According to DFT-r2SCAN, L10 CuAu in P4/mmm has a shear modulus μ of 28.3 GPa, a Young's modulus of 80.1 GPa, a Poisson's ratio ν of 0.42, a ρ_calc of 14.9 g/cc, a hydrostatic bulk modulus of 158 GPa and a universal anisotropy index A^U of 5.5. When CuAu (tetra-auricupride, P4/mmm) is measured, the density is 15.03 g/cm³. When CuAu (alloy, Fm-3m) is measured, the bulk modulus is 163 GPa ((C11+2C12)/3 from measured elastic constants). When CuAu (fcc, Fm-3m) is measured, the Young's modulus is 102.97 GPa (polycrystal).

According to r2SCAN+U, monoclinic Na5PuO5 in C2/m, no. 12 has an atomic volume of 14.1 Å³ per atom.